Ag10Te4Br3 (Cmcm): calculated and measured properties

### Volume
| source | value | notes |
|---|---|---|
| experiment | 24.45 Å³/atom | 293 K, diffraction |
| r²SCAN | 24.85 Å³/atom | calculated |